Calculated properties

r2SCAN gives RhCu (space group Cmmm) (under an applied pressure of 12 GPa) an electronic density of states near the Fermi level (within about 0.2 eV) of 1.133 states/eV per atom and a mean Fermi velocity ⟨vF⟩ of 3.806 10⁵ m/s.

PBEsol gives Ni4GeSi3 (space group R3) ((0001) biaxial strain, ε = +0.5%) an electronic density of states near the Fermi level (within about 0.2 eV) of 0.339 states/eV per atom, an E(ε) − E(0) of 0.440 meV per atom and a mean in-plane stress (negative in compression) of 1.279 GPa.

PBE gives HfNb4C2N3 (space group R3m) (at 8 GPa) an electronic density of states near the Fermi level (within about 0.2 eV) of 0.313 states/eV per atom.

PBEsol predicts that L12 MnPt3 (space group Pm-3m) has an electronic density of states near the Fermi level (within about 0.2 eV) of 0.839 states/eV per atom, a mean Fermi velocity ⟨vF⟩ of 3.793 10⁵ m/s, a spin polarisation in the vicinity of the Fermi level of 30.49 % and a maximum site-projected spin moment of 3.597 μB. Measurements on MnPt3 (Pm-3m) find an ordered moment of 3.6 μB (for Mn, 77 K, neutron diffraction with magnetization).

PBEsol predicts that Ti2HfMoSi4 (space group Pmm2) (under an applied pressure of 2 GPa) (remark: doubtful) has an electronic density of states near the Fermi level (within about 0.2 eV) of 0.636 states/eV per atom.

PBEsol predicts that B2 MgAg ((001) biaxial strain, ε = +3%) has an electronic density of states near the Fermi level (within about 0.2 eV) of 0.293 states/eV per atom and a mean Fermi velocity ⟨vF⟩ of 12.45 10⁵ m/s.

LDA gives FeCo2NiB4 (space group Pm) (under an applied pressure of 4 GPa) (remark: doubtful) an electronic density of states near the Fermi level (within about 0.2 eV) of 0.291 states/eV per atom.

revTPSS gives TaNb4N5 (space group P-6m2) an electronic density of states near the Fermi level (within about 0.2 eV) of 0.092 states/eV per atom.

PBE predicts that WMoGeSi3 (space group P4mm) ((001) biaxial strain, ε = +1%) has an electronic density of states near the Fermi level (within about 0.2 eV) of 0.111 states/eV per atom.

revPBE+D3(BJ) predicts that C15 CsBi2 (remark: doubtful) has an electronic density of states near the Fermi level (within about 0.2 eV) of 0.728 states/eV per atom.

r2SCAN gives ScZn2Te3H (space group P-6m2) an electronic density of states near the Fermi level (within about 0.2 eV) of 0.096 states/eV per atom.

GFN1-xTB (tight binding) gives Nb2SSe3 (space group P3m1) an electronic density of states near the Fermi level (within about 0.2 eV) of 1.507 states/eV per atom.

LDA predicts that copper gallium oxide (space group P4mm) has an electronic density of states near the Fermi level (within about 0.2 eV) of 0.343 states/eV per atom and a mean Fermi velocity ⟨vF⟩ of 5.353 10⁵ m/s.

PBE predicts that TaNbSe5 (space group I4mm) has an electronic density of states near the Fermi level (within about 0.2 eV) of 0.524 states/eV per atom.

PBEsol predicts that RuZr2N3 (space group P-3m1) (on the lattice of TiZr2N3) has an electronic density of states near the Fermi level (within about 0.2 eV) of 0.366 states/eV per atom.

TPSS gives HfTaC2 (space group R-3m) an electronic density of states near the Fermi level (within about 0.2 eV) of 0.226 states/eV per atom.

PBEsol predicts that SbAgSn2Al2 (space group P-6m2) (remark: doubtful: the k-mesh, or the interpolation on it, may be too coarse) has an electronic density of states near the Fermi level (within about 0.2 eV) of 0.383 states/eV per atom.

r2SCAN gives simple cubic tin (under an applied pressure of 1 GPa) (remark: doubtful) an electronic density of states near the Fermi level (within about 0.2 eV) of 0.542 states/eV per atom and a mean Fermi velocity ⟨vF⟩ of 13.70 10⁵ m/s.

optB86b-vdW predicts that W3Mn3B4 (space group Amm2) (uniaxial strain ε = +3% along [001]) has an electronic density of states near the Fermi level (within about 0.2 eV) of 0.576 states/eV per atom, a spin polarisation in the vicinity of the Fermi level of 16.74 % and a maximum site-projected spin moment of 1.966 μB.

r²SCAN+D3(BJ) gives Ag2CuSn (space group Pmm2) an electronic density of states near the Fermi level (within about 0.2 eV) of 0.260 states/eV per atom.

LDA gives CrW3CN3 (space group P3m1) an electronic density of states near the Fermi level (within about 0.2 eV) of 0.472 states/eV per atom.

PBEsol gives Ba2Hf2P3Cl3 (space group P-6m2) ((0001) plane strained biaxially by -4.5%, remaining dimensions unchanged) an electronic density of states near the Fermi level (within about 0.2 eV) of 0.225 states/eV per atom and a mean in-plane stress (negative in compression) of -4.897 GPa.

PBEsol predicts that TaNBr (space group Cmmm) (at 6 GPa) has an electronic density of states near the Fermi level (within about 0.2 eV) of 0.414 states/eV per atom.

WC predicts that TiTaIr4 (space group F-43m) has an electronic density of states near the Fermi level (within about 0.2 eV) of 1.328 states/eV per atom.

LDA gives hexagonal close-packed ruthenium metal an electronic density of states near the Fermi level (within about 0.2 eV) of 0.812 states/eV per atom and a mean Fermi velocity ⟨vF⟩ of 6.468 10⁵ m/s.

vdW-DF-C09 gives HfZrN2 (space group P-6m2) an electronic density of states near the Fermi level (within about 0.2 eV) of 0.279 states/eV per atom.

PW91 gives Hf2P (space group P-62m) ((0001) biaxial strain, ε = +3%) an electronic density of states near the Fermi level (within about 0.2 eV) of 0.895 states/eV per atom.

PBEsol predicts that HfNbTi2Si4 (space group Pmmm) has an electronic density of states near the Fermi level (within about 0.2 eV) of 0.552 states/eV per atom.

PBE gives SnPb4C3Ge2 (space group P3m1) an electronic density of states near the Fermi level (within about 0.2 eV) of 0.389 states/eV per atom.

PBE gives WCrAlC (space group P6_3mc) an electronic density of states near the Fermi level (within about 0.2 eV) of 0.733 states/eV per atom.

PBE predicts that Cr3FeSi4 (space group R3) has an electronic density of states near the Fermi level (within about 0.2 eV) of 0.707 states/eV per atom and a spin polarisation in the vicinity of the Fermi level of -8.06 %.

LDA gives SnNbS4 (space group P3m1) an electronic density of states near the Fermi level (within about 0.2 eV) of 0.390 states/eV per atom.